Simulation summary

We ran PBEsol on antifluorite Na$_{2}$Se and found that its directionally averaged lattice thermal conductivity κ$_{L}$ at 300 K is 4.556 W/m-K and its κ$_{l}$,avg (300 K, no isotope scattering) is 4.607 W/m-K.
When CdSe$_{3}$Zn$_{2}$ (Cmc2$_{1}$, orthorhombic) is calculated with PET-OMat-S (machine-learned potential), the directionally averaged lattice thermal conductivity κ$_{L}$ at 300 K is 5.600 W/m-K and the κ$_{l}$,avg (300 K, no isotope scattering) is 5.723 W/m-K.
We ran PET-OMat-S (machine-learned potential) on ordered Mg$_{0.75}$Zn$_{0.25}$O (R$\bar{3}$m, rhombohedral) and found that its directionally averaged lattice thermal conductivity κ$_{L}$ at 300 K is 8.739 W/m-K, its basal-plane (⊥ c) lattice thermal conductivity at T = 300 K is 10.82 W/m-K, its lattice thermal conductivity κ$_{L}$ along c at 300 K is 4.581 W/m-K and its κ$_{l}$,avg (300 K, no isotope scattering) is 9.027 W/m-K.
We ran PBEsol on Se$_{3}$Sn$_{2}$Sr (P$\bar{3}$m1, trigonal) and found that its directionally averaged lattice thermal conductivity κ$_{L}$ at 300 K is 1.478 W/m-K, its basal-plane (⊥ c) lattice thermal conductivity at T = 300 K is 1.484 W/m-K, its lattice thermal conductivity κ$_{L}$ along c at 300 K is 1.467 W/m-K, its κ$_{l}$,avg (300 K, no isotope scattering) is 1.486 W/m-K and its min. optical phonon freq. at Γ (imag. as negative) is 45.08 cm^-1.
When GaInPSb (P3m1, trigonal) (-1% biaxial strain in the (0001) plane) is calculated with r2SCAN (remark: doubtful: the k-mesh, or the interpolation on it, may be too coarse), the directionally averaged lattice thermal conductivity κ$_{L}$ at 300 K is 7.826 W/m-K, the basal-plane (⊥ c) lattice thermal conductivity at T = 300 K is 8.706 W/m-K, the lattice thermal conductivity κ$_{L}$ along c at 300 K is 6.067 W/m-K and the κ$_{l}$,avg (300 K, no isotope scattering) is 7.877 W/m-K.
When α-quartz O$_{2}$Si (+0.5% uniaxial strain along [0001]) is calculated with PET-OMat-S+D3(BJ) (machine-learned potential), the directionally averaged lattice thermal conductivity κ$_{L}$ at 300 K is 7.220 W/m-K, the basal-plane (⊥ c) lattice thermal conductivity at T = 300 K is 5.332 W/m-K, the lattice thermal conductivity κ$_{L}$ along c at 300 K is 11.00 W/m-K and the κ$_{l}$,avg (300 K, no isotope scattering) is 7.238 W/m-K. Experiment gives unstrained O2Si (quartz, P3121) a thermal conductivity of 7.6 W/(m K) (293 K), a thermal conductivity of 6.82 W/(m K) (single crystal, in the basal plane, 273 K) and a thermal conductivity of 13 W/(m K) (single crystal, along c, 298 K).
When cubic perovskite F$_{3}$RbZn (Pm$\bar{3}$m, cubic) is calculated with PBEsol, the directionally averaged lattice thermal conductivity κ$_{L}$ at 300 K is 2.938 W/m-K and the κ$_{l}$,avg (300 K, no isotope scattering) is 2.952 W/m-K.
When stannite-type Cu2HgSnTe4 is calculated with PBEsol (remark: doubtful), the directionally averaged lattice thermal conductivity κ$_{L}$ at 300 K is 3.003 W/m-K, the basal-plane (⊥ c) lattice thermal conductivity at T = 300 K is 3.247 W/m-K and the κ$_{l}$,avg (300 K, no isotope scattering) is 3.030 W/m-K. In experiments on it, the thermal conductivity is 1.1 W/(m K) (295 K, less the electrons' part, lattice part).